compound & space group & case & method & remark & net magnetic moment μ [μB/atom] & experiment \\
\hline
GaPtRhMn & F-43m, No. 216 & - & rSCAN & - & 1.24 & - \\
NiRb$_{2}$Br$_{5}$ & I4mm, No. 107 & constrained to the Cs$_{2}$NiBr$_{5}$ lattice & DFT (LDA) & - & 0.12 & - \\
CoRhFeSi & F-43m, No. 216 & under uniaxial strain of +2% in the [001] direction & SCAN+rVV10 & - & 1.38 & - \\
L12 Fe$_{3}$Ge & - & under uniaxial strain of -1% in the [111] direction & DFT-HSE06 & - & 2.13 & unstrained Fe3Ge (cubic L1_2 (ε1), Pm-3m): saturation moment per atom 1.65 μB (0 K) \\
nickel metasilicate (NiSiO$_{3}$) & R-3, No. 148 & under uniaxial strain of -0.75% in the [0001] direction & DFT-HSE06 & - & 0.40 & - \\
D019 SnFe$_{3}$ & - & - & PBEsol+SOC & - & 1.75 & saturation moment per atom 1.7 μB (single crystal, 2 K, SQUID magnetometry) \\
Zr5Cr & Cmmm & - & DFT-r2SCAN & - & 0.29 & - \\
Fe$_{2}$YMg$_{2}$ & I4/mmm, No. 139 & - & DFT-PBEsol & - & 0.65 & - \\
Zn$_{2}$CuTi$_{3}$ & P4/mmm, No. 123 & - & PBEsol+SOC & doubtful & 0.08 & - \\
BiFePbSrO$_{6}$ & F-43m, No. 216 & - & vdW-DF & not the ground state; doubtful: the result may owe much to the strain of another method's geometry & 0.29 & - \\
Mn2AlB2 MAB phase & Cmmm & +2% biaxial strain in the (001) plane & BEEF-vdW & - & 0.17 & - \\
ScTiAu2 & P4/mmm & - & DFT-r2SCAN & - & 0.37 & - \\
VMgO$_{2}$ & C2/m, No. 12 & under uniaxial strain of +2% in the [100] direction & MGGAC & - & 0.00 & - \\
GdAgO2 & R-3m & - & DFT-r2SCAN & - & 1.75 & - \\
GaFe$_{7}$ & I4/mmm, No. 139 & (110) plane strained biaxially by +1.5% & DFT-HSE06 & - & 2.52 & - \\
FeGaLa$_{2}$O$_{6}$ & R-3, No. 148 & - & LDA (VWN) & not the ground state & 0.50 & - \\